Simulation summary

Formula & Space group & System & Method & Remark & Result & observed \\
\hline
Ge3N4 & P31c & -0.5% biaxial strain in the (0001) plane & WC & - & calculated electronic band gap 2.62 eV & - \\
MgCd2ZnS4 & P3m1 & +2% uniaxial strain along [1-100] & HSE06@PBE & - & calculated electronic band gap 2.42 eV & - \\
YLaCl$_6$ & P$\bar{6}$, No. 174 & (0001) in-plane biaxial strain of +3% & DFT (PBEsol) & - & calculated E$_g$^dir 3.881 eV & - \\
SiGe & Pmma & -2% biaxial strain in the (010) plane & HSE06 hybrid DFT & doubtful: the step to a band edge, which was taken from another method's bands, may not hold here & calculated electronic band gap 0.75 eV & Si0.5Ge0.5 (alloy, amorphous): optical gap 1.45 eV (film, hydrogenated a-Si,Ge:H, about 50 at.% Ge, glow discharge, Tauc plot) \\
lanthanum orthoarsenate & I4$_1$/amd, No. 141 & - & GW (G₀W₀@PBE) & - & calculated electronic band gap 6.53 eV & - \\
zinc-blende indium(III) phosphide & - & - & PET-OMat-S+D3(BJ) (machine-learned potential) & - & bulk modulus 64 GPa & bulk modulus 71 GPa (from measured elastic constants) \\
Cu2Sb-type dimanganese antimonide & - & (001) in-plane biaxial strain of -2.4% & DFT (PBE) & - & net magnetic moment μ 0.00 μB/atom & unstrained Mn2Sb (P4/nmm): saturation moment per atom 0.624 μB \\
In$_2$AlP$_2$Sb & Imm2, No. 44 & [001] axis strained uniaxially by +1% & PBE0@PBE & - & calculated E$_g$^dir 1.554 eV & - \\
high quartz (silicon dioxide) & - & under 4 GPa & SevenNet-0 (machine-learned potential) & - & enthalpy with the P63/mmc phase taken as zero -81.41 meV per atom & - \\
Pb$_4$SeTe$_3$ & R$\bar{3}$m, No. 166 & (0001) in-plane biaxial strain of -1.2% & DFT-LDA & - & length of lattice vector a 4.405 Å; length of lattice vector c 44.21 Å; theoretical density 8.656 g/cm3; nearest-neighbor distance averaged over all atoms 3.123 Å; shortest center-to-vertex distance in the Te coordination polyhedron 3.173 Å; distance from Te to its farthest first-shell neighbor 3.179 Å & - \\
Y$_2$ScGaN$_4$ & R$\bar{3}$m, No. 166 & - & r2SCAN meta-GGA & doubtful: it includes the strain energy of another functional's geometry & heat of formation -1.48 eV/atom & - \\
TaVO$_5$ & Pm, No. 6 & under 4.5 GPa & PET-MAD-S 1.6 (machine-learned potential) & - & volume per atom 11.8 Å³/atom & TaVO5 (Pnma) at ambient pressure: volume 16.19 Å³/atom (diffraction) \\
h-boron nitride & - & [0001] axis strained uniaxially by +2% & rev-vdW-DF2 & doubtful & hole effective mass (harmonic mean over directions) 1.013 m0 & - \\
InGa$_2$N$_2$As & Cm, No. 8 & - & DFT-LDA & - & density of states within about 0.2 eV of the Fermi energy 0.043 states/eV per atom & - \\
LaNbSe$_4$ & P$\bar{4}$m2, No. 115 & - & DFT (PBEsol) & - & density of states within about 0.2 eV of the Fermi energy 0.293 states/eV per atom & - \\
YSc$_2$N$_3$ & Immm, No. 71 & under 2 GPa & DFT (PBE) & - & length of lattice vector a 3.272 Å; lattice parameter b 4.659 Å; length of lattice vector c 9.839 Å; theoretical density 4.890 g/cm3; nearest-neighbor distance averaged over all atoms 2.272 Å; shortest center-to-vertex distance in the Y coordination polyhedron 2.329 Å & - \\
Ti3CN2 & P-3m1 & - & DFT (PBE) & - & length of lattice vector a 3.026 Å; length of lattice vector c 7.408 Å; theoretical density 5.192 g/cm3; nearest-neighbor distance averaged over all atoms 2.128 Å; shortest center-to-vertex distance in the C coordination polyhedron 2.133 Å; distance from C to its farthest first-shell neighbor 2.133 Å & - \\
TiCu & P4/nmm, No. 129 & (001) in-plane biaxial strain of -4.5% & DFT-LDA & - & volume per atom 13.0 Å³/atom & unstrained TiCu (P4/nmm): volume 14.22 Å³/atom (diffraction) \\
VMnAs & P4/nmm, No. 129 & (100) in-plane biaxial strain of +2.25% & DFT (PBE) & doubtful: the cells may differ in a second way, such as a distortion that only some of them made, so their differences needn't come from the stated change & net magnetic moment μ 0.77 μB/atom & - \\
Ru$_2$Rh & Cmcm, No. 63 & [100] axis strained uniaxially by -2.4% & PW91 & - & density of states within about 0.2 eV of the Fermi energy 0.880 states/eV per atom & - \\
NaCu7O4 & C2/m & - & MACE-MPA-0 (machine-learned potential) & without LO-TO splitting & highest phonon wavenumber at q = 0 (without LO–TO splitting) 647 cm-1 & - \\
CuAu-ordered AlGaAs2 & P-4m2 & +1% uniaxial strain along [100], other dimensions held & GW (G₀W₀@PBE) & - & calculated electronic band gap 1.77 eV & - \\
Au$_2$In & Amm2, No. 38 & (001) in-plane biaxial strain of +1.5% & PET-MAD-S 1.6 (machine-learned potential) & - & volume per atom 19.7 Å³/atom & - \\
diopside (CaMgSi2O6) & C2/c & - & PBE0@PBE & - & calculated E$_g$^dir 7.810 eV & - \\